First-principles data

With DFT-LDA, we obtain for an ultrathin sheet of vanadium(III) oxide bromide (+0.75% biaxial strain in its plane) a work function of 4.88 eV. With r²SCAN, we obtain for Ga5AlP6 (space group C222) (+1.2% biaxial strain in the (001) plane) a hole mass (harmonic mean over directions) of 0.262 m_e, an energy relative to the unstrained cell of 2.654 meV/atom and a mean in-plane stress, positive in tension of 1.720 GPa. With GGA-PBEsol, we obtain for AuIn (space group P3m1) a density of states within about 0.2 eV of the Fermi level of 0.410 states/eV per atom. Calculations on CsRbPb2I6 (space group P4/mmm) with PET-OMAD-S (machine-learned potential) yield a volume of 48.6 Å³/atom. Calculations on LiCo3O6 (space group C2/m) with HSE yield a largest spin moment on one atom of 1.018 μB. Calculations on V3Sb2 (space group R-3m) with revTPSS yield a density of states within about 0.2 eV of the Fermi level of 0.841 states/eV per atom. Calculations on FeGe2 (space group P4/mmm) with MACE-MPA-0 (machine-learned potential) (remark: without LO-TO splitting) yield a highest zone-center phonon frequency of 228 cm-1. Calculations on YLu2ScO6 (space group R3) (+1% biaxial strain in the (11-20) plane, other dimensions held) with r²SCAN yield a mean distance to the nearest neighbour of 2.165 Å, a shortest distance from Y to its first shell of neighbours of 2.198 Å and a longest distance from Y to its first shell of neighbours of 2.423 Å. With PET-OMat-S (machine-learned potential), we obtain for Zr3Ag4Ge2 (space group P-62m) (-3% biaxial strain in the (0001) plane, other dimensions held) an energy relative to the unstrained cell of 27.32 meV/atom and a mean in-plane stress, positive in tension of -8.455 GPa. With MACE-MPA-0 (machine-learned potential), we obtain for K2PbF4 (space group I4/mmm) (remark: without LO-TO splitting) a highest zone-center phonon frequency of 344 cm-1. Calculations on B2 TaMo with DFT-LDA yield a calculated band gap of 0.00 eV. With PBE+U, we obtain for MgNiZn8O10 (space group Cm) a net magnetic moment of 0.10 μB/atom. With PW91, we obtain for LaBiGa2O6 (space group R3) (remark: doubtful: it includes the strain energy of another functional's geometry) a formation energy of -2.07 eV/atom. Calculations on GaB3SbAs3 (space group R3m) with PET-OMat-S (machine-learned potential) (remark: without LO-TO splitting) yield a highest zone-center phonon frequency of 632 cm-1. With DFT-LDA, we obtain for GeSi2O6 (space group C222) (+1% uniaxial strain along [001], other dimensions held) a mean electron effective mass of 0.54 m_e. With GGA-PBE, we obtain for SiO2 (space group P212121) (-0.75% biaxial strain in the (100) plane) a longest distance from O to its first shell of neighbours of 1.626 Å and a strain normal to the (100) plane of -0.262 %. With MACE-MPA-0 (machine-learned potential), we obtain for GaAlNP (space group Cm) (+0.8% biaxial strain in the (001) plane) an energy relative to the unstrained cell of 0.942 meV/atom and a mean in-plane stress, positive in tension of 1.223 GPa. Calculations on sinoite (disilicon dinitride oxide) (-2.4% biaxial strain in the (001) plane) with GW (G0W0@PBEsol) yield a calculated smallest direct gap of 7.502 eV. With GGA-PBE, we obtain for ZnIn (space group P-6m2) (on the lattice of CdIn) a density of states within about 0.2 eV of the Fermi level of 0.482 states/eV per atom and a mean Fermi velocity of 11.60 10⁵ m/s. With GGA-PBEsol, we obtain for Ca2LaTaO6 (space group I4/m) (remark: doubtful) a mean electron effective mass of 0.45 m_e. With GGA-PBEsol, we obtain for an ultrathin sheet of Sb2STe2 (+0.75% biaxial strain in its plane) a mean distance to the nearest neighbour of 2.893 Å, a height between the outermost atoms of 7.044 Å, a shortest distance from Sb to its first shell of neighbours of 2.696 Å and a longest distance from Sb to its first shell of neighbours of 3.132 Å. With GGA-PBEsol, we obtain for lead metatantalate (space group Pnma) (-0.8% uniaxial strain along [001]) a volume of 13.3 Å³/atom. Calculations on TiHf3C3N (space group R3m) (+1% biaxial strain in the (0001) plane, other dimensions held) with DFT-LDA yield a density of states within about 0.2 eV of the Fermi level of 0.195 states/eV per atom. With rSCAN, we obtain for Zr3Se4Te2 (space group P-3m1) a density of states within about 0.2 eV of the Fermi level of 0.168 states/eV per atom. With PBE+D3(BJ), we obtain for Ca2CdSnF8 (space group P4mm) a formation energy of -2.91 eV/atom. Calculations on HfFe6Ga6 (space group Immm) (+1.5% biaxial strain in the (001) plane) with DFT-LDA yield a volume of 13.0 Å³/atom. With MACE-MPA-0 (machine-learned potential), we obtain for MnMoGe2 (space group P21) a formation energy of -0.16 eV/atom. Experiment gives unstrained TiZn2 (P63/mmc) a volume of 15.19 Å³/atom (diffraction). Calculations on TiZn2 (space group P6_3/mmc) (-1.5% uniaxial strain along [11-20]) with PET-OMat-S (machine-learned potential) yield a volume of 15.1 Å³/atom. With rev-vdW-DF2, we obtain for WReS4 (space group P-6m2) (at 6 GPa) a volume of 16.2 Å³/atom. Calculations on manganese gallium nitride (space group Pm-3m) (+1.6% biaxial strain in the (001) plane) with GGA-PBE yield a net magnetic moment of 0.58 μB/atom. Calculations on sulvanite copper niobium sulfide (space group P-43m) (+2% uniaxial strain along [001]) with r²SCAN yield a calculated smallest direct gap of 2.210 eV. In the lab, Pd (Fm-3m) shows a bulk modulus of 180 GPa (fcc). Calculations on Pd (space group Fm-3m) with GGA-PBE yield a bulk modulus of 168 GPa.